First-principles data

wurtzite indium arsenide in P6<sub>3</sub>mc, -1% (11-20) biaxial strain; GGA-PBEsol; volume per atom 27.9 Å^3/atom; vs measured: unstrained InAs (F-43m): volume 27.79 Å³/atom (diffraction)
CoAg<sub>2</sub>Cu in P-6m2; EAM (force field); modulus of rigidity (Hill average) 38.83 GPa; Hill-averaged Young's modulus 105.9 GPa; elastic stiffness constant C<sub>11</sub> 194.8 GPa; elastic stiffness constant C<sub>12</sub> 117.3 GPa; elastic stiffness constant C<sub>13</sub> 89.35 GPa; elastic stiffness constant C<sub>33</sub> 191.0 GPa
YTiGe in P4/nmm, +2.4% equibiaxial strain in (001), other strain components zero; GGA-PBEsol; mean distance to the closest neighbouring atom 2.835 Å; shortest Ge–neighbor distance in the first coordination shell 2.751 Å; first-shell Ge bond distance (max.) 3.162 Å
ZrSnS<sub>2</sub>Se<sub>2</sub>, freestanding sheet, under an in-plane biaxial strain of -3%; HSE; calculated bandgap 0.23 eV
Li2TiO3 in C2/c; GGA-PBE; calculated bandgap 2.47 eV
WMoS<sub>4</sub>, freestanding sheet, under an in-plane biaxial strain of +0.75%; GFN1-xTB (tight binding); elastic strain energy 1.295 meV per atom; average in-plane stress σ<sub>2D</sub> (+ tensile, − compressive) 0.895 N/m
sodium lanthanum titanate in Pmm2; DFT-LDA; modulus of rigidity (Hill average) 102.8 GPa; Hill-averaged Young's modulus 264.5 GPa; Poisson's ratio ν<sub>H</sub> in the Hill approximation 0.286; longitudinal acoustic velocity (polycrystalline average) 8.122 km/s; transverse sound velocity v<sub>t</sub> of the polycrystalline aggregate 4.445 km/s
In<sub>2</sub>Al<sub>3</sub>NP<sub>4</sub> in Cm, +2% equibiaxial strain in (010), other strain components zero; GGA-PBEsol; direction-averaged hole mass m<sub>h</sub> (harmonic mean) 0.415 m0; elastic strain energy 10.05 meV per atom; avg. in-plane stress (+ = tension) 3.976 GPa
KLaTi2O6 in P4/mmm, +2.4% shear strain between [100] and [001]; TPSS (remark: doubtful); direction-averaged hole mass m<sub>h</sub> (harmonic mean) 1.359 m0
iron triantimonide skutterudite, -0.8% [111] uniaxial strain; GGA-PBE; volume per atom 24.1 Å^3/atom
hafnium silicate in R-3m; LAK; direction-averaged hole mass m<sub>h</sub> (harmonic mean) 0.980 m0
NaNbN2 in R-3m; GW (G0W0 from PBE); calculated bandgap 1.63 eV